Calculated properties

1. Zr6CN3 [R3], +0.75% uniaxial strain along [0001]: GGA-PBE lattice parameter a 5.670 Å, unit-cell edge length c 15.95 Å, density ρ 6.746 g cm⁻³, ⟨d$_{NN}$⟩ 2.279 Å, minimum first-shell coordination distance d$_{min}$ of Zr 2.273 Å, distance from Zr to its farthest first-shell neighbor 2.331 Å
2. SnHfSiO$_6$ [P2], (001)-plane biaxial strain: +1%: MACE-MPA-0 (machine-learned potential) volume per atom 20 Å³/atom
3. SrHfBi$_2$Sb$_4$ [P4/mmm], (001)-plane biaxial strain: +3%: r2SCAN meta-GGA (remark: doubtful: it includes the strain energy of another functional's geometry) strain energy E$_s$ -3.206 meV/atom
4. SnSi$_4$C$_5$ [Imm2], (001)-plane biaxial strain: -1%: MACE-MPA-0 (machine-learned potential) strain energy E$_s$ 2.366 meV/atom, average in-plane normal stress (+ tensile, − compressive) -3.292 GPa
5. PdCo$_3$Si$_2$ [P$\bar{3}$m1], under an applied pressure of 3 GPa: GGA-PBE magnetic moment per atom 0.2 μB per atom
6. CeZr [R$\bar{3}$m], (0001)-plane biaxial strain: +1.5%: revTPSS theoretical energy gap 0.0 eV
7. Mg$_2$SnSiN$_4$ [I$\bar{4}$]: r2SCAN meta-GGA Debye temperature from elastic constants 637.9 K
8. Mg$_2$Cl$_3$Br [P$\bar{6}$m2]: GGA-PBE lowest optical phonon frequency at Γ (imaginary shown as negative) 47.60 cm-1, ε$_∞$ (isotropic average) 2.804
9. Ni2In-type Cu$_2$In: GGA-PBE density ρ 8.609 g cm⁻³, ⟨d$_{NN}$⟩ 2.619 Å, lattice parameter a 4.477 Å, unit-cell edge length c 5.375 Å, mean first-shell distance at the Cu site 2.838 Å [measured: a = 4.278, c = 5.249 Å (Ni2In type)]
10. PbCdTe$_2$ [Imma]: GGA-PBEsol density ρ 7.911 g cm⁻³, ⟨d$_{NN}$⟩ 3.065 Å, lattice parameter a 8.805 Å, cell length b 12.44 Å, unit-cell edge length c 8.809 Å
11. TaNb$_3$C$_2$N$_2$ [Pmm2], (001)-plane biaxial strain: +0.5%: GGA-PBEsol volume per atom 11 Å³/atom
12. Na$_5$LiS$_6$ [Amm2], under an applied pressure of 0.5 GPa: PET-OMat-S+D3(BJ) (machine-learned potential) volume per atom 20 Å³/atom
13. beta-GaS: HSE06@PBE theoretical min. direct gap 2.558 eV [measured: smallest direct gap 3.05 eV]
14. MgCdTe$_2$ [R3m], (0001)-plane biaxial strain: -2%: GGA-PBEsol out-of-plane strain normal to (0001) 1.773 %
15. YInGa$_4$N$_6$ [Cm]: PET-MAD-S 1.6+D3(BJ) (machine-learned potential) bulk modulus B$_0$ 169 GPa
16. 2H-TaS$_2$ [P6$_3$/mmc], under an applied pressure of 3 GPa: PBE+D3(BJ) volumetric strain -5.115 %
17. LiAgGeS3 [P21]: GGA-PBE lattice parameter a 6.830 Å, cell length b 6.372 Å, unit-cell edge length c 6.909 Å, density ρ 3.591 g cm⁻³, ⟨d$_{NN}$⟩ 2.306 Å, conventional unit-cell parameter β 119.3 deg
18. NaCaAsO$_4$ [Pnma]: HSEsol theoretical min. direct gap 5.368 eV
19. TaSnTe$_4$ [P2/m]: rev-vdW-DF2 formation energy per atom -0.3 eV per atom
20. Ni$_2$AgAl$_2$ [R$\bar{3}$m]: GGA-PBEsol volume per atom 13 Å³/atom
21. SnSe, free-standing 2D crystal: PW91 (remark: doubtful: the cell's symmetry or starting geometry may have kept it from a lower structure; without LO-TO splitting) highest optical phonon frequency at Γ 195 cm-1
22. ScAgBr$_4$ [P2/m]: PBE+D3(BJ) theoretical energy gap 1.3 eV
23. SiO2 [Fddd], -0.5% biaxial strain in the (001) plane: GGA-PBEsol hole effective mass (harmonic mean over directions) 2.365 mₑ, strain energy E$_s$ 0.361 meV/atom, average in-plane normal stress (+ tensile, − compressive) -0.658 GPa
24. HfSnSe$_4$ [P$\bar{4}$m2]: rSCAN mean density of states in a window of roughly ±0.2 eV centred on E$_F$ 0.151 states/eV per atom